Simulation summary

HSE06@PBE gives a nanosheet of InTe (P63/mmc, No. 194) (number of layers: 2) a calculated band gap of 1.59 eV. When InTe (P63/mmc) is measured, the band gap is 2.1 eV (film, 1 layer, scanning tunnelling spectroscopy).
DFT-r2SCAN predicts that Hf4ZrNbN6 (P3m1, No. 156) has a density of states within about 0.4 eV of the Fermi level of 0.306 states/eV per atom.
DFT-PBE predicts that a nanosheet of 1T-HfSe2 (number of layers: 3) has an ionization potential of 5.43 eV.
DFT-PBE predicts that MgZnRh4O8 (F-43m, No. 216) has a transverse speed of sound in a polycrystal of 2.929 km/s, an elastic Debye temperature of 435.4 K and a hole mass (harmonic mean over directions) of 2.380 m_e.
DFT-PBEsol predicts that a (10-10) slab of WMo2 (P-3m1, No. 164) (7.7 Å thick film) has a density of states within about 0.2 eV of the Fermi level of 0.870 states/eV per atom.
DFT-PBE predicts that the (010) surface of Al4P2AsSb (Cm) (6.1 Å film) has a mean distance to the nearest neighbour of 2.414 Å, a distance between the film's outermost nuclei of 4.935 Å and a shortest distance between two atoms of 2.336 Å.
DFT (LDA) gives VMoPt4 (C2/m, No. 12) a calculated band gap of 0.00 eV.
DFT-PBE predicts that a (11-20) slab of Al2O3 (R-3, No. 148) (9.7 Å thick film) has an ionization potential of 7.35 eV.
DFT-PBEsol predicts that a (010) slab of MnCoP (Pnma, No. 62) (6.8 Å thick film) has a mean distance to the nearest neighbour of 2.220 Å, a distance between the film's outermost nuclei of 5.226 Å and a shortest distance between two atoms of 2.144 Å.
DFT-PBEsol gives Ga-site Si in GaAl2N3 (Cmc21, No. 36) (substituted fraction x = 1/4) a lattice constant a of 3.136 Å, a lattice constant b of 16.18 Å, a lattice constant c of 5.075 Å, a mean distance from the doped site to its 4 nearest neighbours of 1.777 Å and a change in volume per atom of -0.275 %.
DFT-PBE gives a (100) slab of D022 TaAl3 (5.8 Å thick film) a mean distance to the nearest neighbour of 2.726 Å, a distance between the film's outermost nuclei of 3.913 Å and a shortest distance between two atoms of 2.687 Å.
DFT-r2SCAN gives NiPt3Si4 (Pm, No. 6) a formation energy of -0.64 eV per atom.